First-principles data

EuRu4Sb12 (Im-3) | PBE+D3 | magnetic moment: 0.38 μ_B/atom [experiment: saturation moment per atom 0.365 μB (filled skutterudite, polycrystal, 2.1 K, saturated above 1 T)]
β-iron(II) sulphate | r²SCAN+D4 (remark: in its own antiferromagnetic order) | magnetic moment: 0.00 μ_B/atom
CuFeSe2 (copper iron diselenide) (P-42m) | r²SCAN+D3 (remark: D3 may have made this false; in its own antiferromagnetic order) | magnetic moment: 0.00 μ_B/atom
LuFe2O4 (R-3m) | vdW-DF3-opt2 (remark: in its own antiferromagnetic order) | magnetic moment: 0.00 μ_B/atom [experiment: net moment 0.414 μB/atom (a saturated moment, from the magnetisation)]
B1 cerium(III) nitride | RPBE | magnetic moment: 0.23 μ_B/atom
NbMn2 (P63/mmc) | RPBE (remark: in its own antiferromagnetic order) | magnetic moment: 0.00 μ_B/atom
Er (elemental erbium) (P63/mmc) | rev-vdW-DF2 (remark: 4f moments left out) | magnetic moment: 0.00 μ_B/atom [experiment: saturation moment per atom 9.1 μB]
CrOCl (chromium(III) oxide chloride) (Pmmn) | HSEsol | magnetic moment: 1.00 μ_B/atom
MnGeP2 (manganese germanium phosphide) (I-42d) | HSE06 (remark: in its own antiferromagnetic order) | magnetic moment: 0.00 μ_B/atom
Mn3O4 (I41/amd) | BEEF-vdW (remark: in its own antiferromagnetic order) | magnetic moment: 0.00 μ_B/atom [experiment: saturation moment per atom 0.2643 μB (spinel, single crystal, magnetometry)]
orthorhombic copper metagermanate | RPBE (remark: it relaxed far from the starting structure; in its own antiferromagnetic order) | magnetic moment: 0.00 μ_B/atom
GdAg2 (I4/mmm) | vdW-DF-cx (remark: in its own antiferromagnetic order) | magnetic moment: 0.00 μ_B/atom
alpha-chromium sesquioxide | r2SCAN (remark: in its own antiferromagnetic order) | magnetic moment: 0.00 μ_B/atom
YMnO3 (yttrium manganate) (P63cm) | BLYP (remark: in its own antiferromagnetic order) | magnetic moment: 0.00 μ_B/atom [experiment: YMnO3 (hexagonal, P63cm): saturation moment per atom 0.04 μB (in a saturating field, average per Mn over oxygen-deficient strained film on Al2O3 with coexisting ferromagnetic and antiferromagnetic regions, SQUID magnetometry)]
rocksalt europium monotelluride | PBE0 (remark: in its own antiferromagnetic order) | magnetic moment: 0.00 μ_B/atom
Li3NiCoMnO6 (C2) | optB86b-vdW | magnetic moment: 0.08 μ_B/atom
W18O49 (purple tungsten oxide) (P2/m) | r²SCANh | magnetic moment: 0.01 μ_B/atom
siderite (iron(II) carbonate) | r²SCAN+D4 (remark: in its own antiferromagnetic order) | magnetic moment: 0.00 μ_B/atom
LuCo3B2 (P6/mmm) | HSEsol | magnetic moment: 0.05 μ_B/atom
YbVO4 (I41/amd) | PBE0 | magnetic moment: 0.17 μ_B/atom
A15 trivanadium silicide (Pm-3n) | HSEsol | magnetic moment: 0.22 μ_B/atom
Sm2Mn3Sb4S12 (C2/m) | revPBE (remark: in its own antiferromagnetic order; 4f moments left out) | magnetic moment: 0.00 μ_B/atom
cubic Laves phase TaCo2 | BLYP | magnetic moment: 0.21 μ_B/atom
hexagonal niobium disilicide | vdW-DF2 | magnetic moment: 0.00 μ_B/atom
double perovskite cesium sodium iron chloride | r2SCAN (remark: in its own antiferromagnetic order) | magnetic moment: 0.00 μ_B/atom
CeNiC2 (Amm2) | HSE06+D3 | magnetic moment: 0.31 μ_B/atom
V2CAs (P63/mmc) | r2SCAN | magnetic moment: 0.00 μ_B/atom
Yb2CdS4 thiospinel | optB88-vdW (remark: in its own antiferromagnetic order) | magnetic moment: 0.00 μ_B/atom
Pd2HfIn (Fm-3m) | r²SCAN0 | magnetic moment: 0.00 μ_B/atom
NaCl-type thulium(II) telluride, 4f electrons in the valence | HSEsol (remark: in its own antiferromagnetic order) | magnetic moment: 0.00 μ_B/atom
fluorite terbium(IV) oxide, 4f electrons in the valence | RPBE (remark: in its own antiferromagnetic order) | magnetic moment: 0.00 μ_B/atom
GdIn3 (Pm-3m) | HSEsol (remark: in its own antiferromagnetic order) | magnetic moment: 0.00 μ_B/atom